compound  symmetry  case  theory  remark  result  measured
AlMn₃V₂  Cmmm, orthorhombic  +1.6% [100] uniaxial strain, lateral dimensions fixed  DFT-PBEsol  doubtful  net magnetization 0.3 Bohr magnetons per atom  -
Co₂GeZn₂  P3̄m1, trigonal  -  DFT (LDA)  -  lowest optical-branch frequency at the BZ center (negative for an imaginary mode) 120.9 1/cm  -
BaMgOSr₂  P4/mmm, tetragonal  -  DFT-PBEsol  doubtful: the cell and its end members may not have kept one structure  energy relative to the composition-weighted average of Ba₃MgO and Sr₃MgO in their Pm3̄m forms -1.991 meV per atom  -
CoGeV  P6₃/mmc, hexagonal  (0001) biaxial strain, ε = -0.8%  vdW-DF3-opt1  -  volume 12 A^3/atom  -
Ag₂AuC₆LiNa₂  C2, monoclinic  -  DFT (LDA)  -  heat of formation 0.6 eV atom⁻¹  -
HfSnTaTi  P4mm, tetragonal  -  DFT-PBEsol  without LO-TO splitting  highest-frequency Γ mode without LO–TO splitting 242 1/cm  -
Bi₂Ca₂SSr₂  I4/mmm, tetragonal  -  DFT-HSE06  -  lowest optical-branch frequency at the BZ center (negative for an imaginary mode) 49.58 1/cm  -
AlCuPdRh  F4̄3m, cubic  P = 12 GPa  LDA (VWN)  -  calculated VBM–CBM gap 0.0 eV  -
I₄MgV  P2/m, monoclinic  -  rVV10  -  net magnetization 0.5 Bohr magnetons per atom  -
InO  Immm, orthorhombic  -  DFT-r2SCAN  without LO-TO splitting  highest-frequency Γ mode without LO–TO splitting 529 1/cm  -
CuTi₄Zn  P4/mmm, tetragonal  -  DFT-PBEsol  -  lowest optical-branch frequency at the BZ center (negative for an imaginary mode) 114.7 1/cm  -
FPrS  P4/nmm, tetragonal  -  SevenNet-l3i5 (machine-learned potential)  -  volume 19 A^3/atom  volume 18.06 Å³/atom (diffraction)
h-MgO  P6₃/mmc, hexagonal  (112̄0) biaxial strain, ε = -1.5%  rigid-ion Morse (force field)  -  volume 11 A^3/atom  unstrained MgO (Fm-3m): volume 9.31 Å³/atom (296 K, diffraction)
BaHfS₄Sr  P2₁/m, monoclinic  -  DFT-r2SCAN  -  CBM effective mass 0.64 m₀  -
Cl₂F₂La₂Se  R3̄m, rhombohedral  -2.4% uniaxial deformation along [11̄00]  rVV10  -  volume 23 A^3/atom  -
BaCs₂F₆Sr  Fm3̄m, cubic  -  DFT-PBEsol  -  highest Γ-point phonon frequency of the simulation cell 435.1 1/cm  -